Relaxed structures from a DFT study of 3C-SiC (F-43m) with Tl on 1.56% of the C sites (7.6×10²⁰ cm⁻³); periodic array of neutral dopants, at the undoped r2SCAN lattice

They can include metastable forms, forms that only their symmetry keeps from distorting, and reference structures, such as a clean host or a free molecule. Many lattices were held, and may come from another functional.

A doped cell (63 C, 64 Si and 1 Tl atoms, net moment 1.1 μB), relaxed in r2SCAN on the undoped crystal's lattice:
128
Lattice="0 8.7134 8.7134 8.7134 0 8.7134 8.7134 8.7134 0" pbc="T T T"
Si 4.357 4.357 0.002
C 3.27 3.271 1.092
C 5.443 5.443 1.092
C 1.096 1.159 1.159
C 7.555 7.618 1.159
Si 4.357 2.179 2.179
Si 2.181 4.357 2.178
Si 6.535 4.356 2.179
Si 4.357 6.533 2.178
Si 8.71 6.532 2.19
Si 10.895 8.716 2.19
C 3.27 1.092 3.271
C 1.095 3.268 3.268
C 5.446 3.268 3.268
C 3.27 5.443 3.265
C 7.621 5.443 3.271
C 5.446 7.618 3.268
C 9.803 7.624 3.267
C 7.62 9.806 3.273
Si 4.357 0.002 4.357
Si 2.181 2.178 4.357
Si 6.535 2.179 4.356
Si 4.357 4.356 4.356
Si 8.711 4.357 4.357
Si 6.535 6.533 4.357
Si 10.893 6.533 4.359
Si 8.712 8.715 4.359
Si 6.535 10.892 4.357
C 5.443 1.092 5.443
C 3.27 3.265 5.443
C 7.621 3.271 5.443
C 1.096 5.376 5.376
C 5.449 5.443 5.443
C 9.802 5.445 5.445
C 3.337 7.618 5.376
C 7.624 7.623 5.445
C 11.981 7.625 5.445
C 5.451 9.806 5.442
C 9.803 9.803 5.445
C 7.62 11.975 5.442
Si 4.357 2.178 6.533
Si 8.71 2.19 6.532
Si 6.535 4.357 6.533
Si 10.893 4.359 6.533
Si 4.368 6.532 6.532
Si 8.713 6.534 6.534
Si 13.068 6.533 6.533
Si 6.537 8.715 6.533
Si 10.892 8.714 6.534
Si 15.237 8.716 6.532
Si 8.712 10.89 6.533
Si 10.895 13.058 6.532
C 7.555 1.159 7.618
C 5.446 3.268 7.618
C 9.803 3.267 7.624
C 3.337 5.376 7.618
C 7.624 5.445 7.623
C 11.981 5.445 7.625
Tl 1.089 7.624 7.624
C 5.446 7.624 7.624
C 9.803 7.624 7.624
C 14.159 7.624 7.624
C 7.624 9.803 7.625
C 11.981 9.803 7.623
C 3.337 9.872 7.631
C 5.446 11.981 7.63
C 9.803 11.981 7.624
C 7.555 14.09 7.631
Si 10.895 2.19 8.716
Si 8.712 4.359 8.715
Si 6.537 6.533 8.715
Si 10.892 6.534 8.714
Si 15.237 6.532 8.716
Si 4.368 8.716 8.716
Si 8.713 8.714 8.714
Si 13.068 8.715 8.715
Si 6.535 10.892 8.716
Si 10.893 10.89 8.715
Si 15.216 10.924 8.716
Si 13.103 13.037 8.716
Si 8.71 13.058 8.716
Si 17.19 8.95 8.95
Si 11.129 15.011 8.95
C 7.62 3.273 9.806
C 5.451 5.442 9.806
C 9.803 5.445 9.803
C 7.624 7.625 9.803
C 11.981 7.623 9.803
C 5.449 9.805 9.805
C 9.802 9.803 9.803
C 14.154 9.806 9.806
C 7.621 11.978 9.805
C 11.985 11.975 9.806
C 3.337 7.631 9.872
C 9.796 14.09 9.872
Si 6.535 4.357 10.892
Si 8.712 6.533 10.89
Si 6.535 8.716 10.892
Si 10.893 8.715 10.89
Si 15.216 8.716 10.924
Si 8.711 10.892 10.892
Si 13.07 10.892 10.892
Si 17.425 10.924 10.924
Si 10.894 13.037 10.924
Si 13.103 15.246 10.924
C 7.62 5.442 11.975
C 5.446 7.63 11.981
C 9.803 7.624 11.981
C 7.621 9.805 11.978
C 11.985 9.806 11.975
C 9.796 11.981 11.981
C 14.159 11.981 11.981
C 11.985 14.155 11.986
Si 13.103 8.716 13.037
Si 10.894 10.924 13.037
Si 17.425 13.037 13.037
Si 15.216 15.246 13.037
Si 10.895 6.532 13.058
Si 8.71 8.716 13.058
Si 13.07 13.07 13.07
C 7.555 7.631 14.09
C 9.796 9.872 14.09
C 11.985 11.986 14.155
C 14.154 14.155 14.155
Si 11.129 8.95 15.011
Si 17.19 15.011 15.011
Si 13.103 10.924 15.246
Si 15.216 13.037 15.246
